First-principles data

DFT (r2SCAN) run on CuZnGaSe₃ (Cc) finished: magnetization M = 0.00 Bohr magnetons per atom
DFT (r2SCAN) run on GaAl3O6 (R3) finished: magnetization M = 0.00 Bohr magnetons per atom
DFT (r2SCAN) run on Li3LuF6 (P-31c) finished: E_f = -3.61 eV/atom
DFT (r2SCAN) run on OsAsTe (P21/c), no spin finished: E_f = -0.27 eV/atom
r2SCAN with spin-orbit coupling in second variation run on TlCrF4 (P4/mbm) finished: orbital magnetic moment of the most magnetic atom (r2SCAN) = -0.029 μB
r2SCAN+rVV10 run on K2MgCd3Bi4 (P-4m2) finished: average volume per atom = 31.6 Å^3/atom
r2SCAN+rVV10 run on cinnabar HgTe (P3₁21) finished: average volume per atom = 30.8 Å^3/atom [measured: HgTe (F-43m): volume = 34.01 Å³/atom (diffraction)]
DFT-PBE run on Mo₅B₂P (I4/mcm) finished: E_f = -0.43 eV/atom